tetragonal KHg₄Bi₃ in P4/mmm, No. 123, -4.5% biaxial strain in the (001) plane by DFT (r2SCAN) → energy relative to the unstrained cell 16.13 meV/atom, mean in-plane stress, positive in tension -1.262 GPa
monoclinic CuZnS₂O₈ in C2/m, No. 12 by HISS → theoretical band gap 4.38 eV
alpha-uranic oxide in P3̄m1, No. 164 by LAK (remark: doubtful: it includes the strain energy of another functional's geometry) → formation energy -3.37 eV per atom; vs measured: UO3 (γ): formation enthalpy -1223.8 kJ/mol (298.15 K)
tetragonal CoNi₅Al₂ in I4/mmm, No. 139 by hybrid DFT (HSE06) → density of states within about 0.2 eV of the Fermi level 0.280 states/eV per atom, spin polarisation near the Fermi level 1.86 %, largest spin moment on one atom 2.004 μB
tetragonal zirconium monosulfide (ZrS) in P4/nmm, No. 129, -1.5% biaxial strain in the (110) plane by DFT (PBEsol) → volume 16.9 Å³ per atom; vs measured: unstrained ZrS (P4/nmm): volume 19.88 Å³/atom (diffraction)
orthorhombic VFe₂B₄ in Immm, No. 71 by BEEF-vdW → magnetic moment 0.33 μB per atom
tetragonal ordered ZnSe₀.₂Te₀.₈ in I4̄, No. 82 by DFT (r2SCAN) → formation energy -0.61 eV per atom
MnO in R-3m, -2.4% biaxial strain in the (0001) plane by rigid-ion Morse (force field) (remark: doubtful) → energy relative to the unstrained cell 10.57 meV/atom, mean in-plane stress, positive in tension -6.694 GPa